Compound & Space group & Case & Functional & Remark & Result & expt. \\
\hline
Hf2PtPd & Amm2 & - & HSE06 & - & calculated band gap 0.00 eV & - \\
Ru$_{3}$Ir & P-6m2 & - & r²SCAN & - & cell volume per atom 13.7 Å3/atom & - \\
Zn$_{3}$InAlS$_{6}$ & R3 & - & HSE06+BSE & - & BSE refractive index at 589 nm 2.541 & - \\
NaBiTi$_{2}$O$_{6}$ & R3 & constrained to the NaBiHf$_{2}$O$_{6}$ lattice & r²SCAN & - & frequency of the lowest Γ-point optical mode (negative values denote imaginary frequencies) 19.24 cm^-1 & - \\
Mg3Hf2TiIr3Ga3 & Imm2 & +3.6% biaxial strain in the (001) plane & r²SCAN & - & longest Mg–neighbour distance in the first coordination sphere 3.380 Å; lattice strain perpendicular to the (001) planes -4.706 % & - \\
ScP & P6$_{3}$/mmc & - & r²SCAN & - & ΔH$_{f}$ -1.66 eV atom⁻¹ & ScP (Fm-3m): formation enthalpy -343 kJ/mol (298 K, Knudsen effusion at 1767-2209 K) \\
In$_{7}$P$_{2}$As$_{2}$Sb$_{3}$ & I-4m2 & - & r²SCAN & doubtful & κ$_{L}$ (⊥ c, 300 K) 11.61 W/(m K) & - \\
ThSi2-type BaGe$_{2}$ & - & - & HSE06 & - & density of states within about 0.2 eV of the Fermi energy 0.311 states/eV per atom & - \\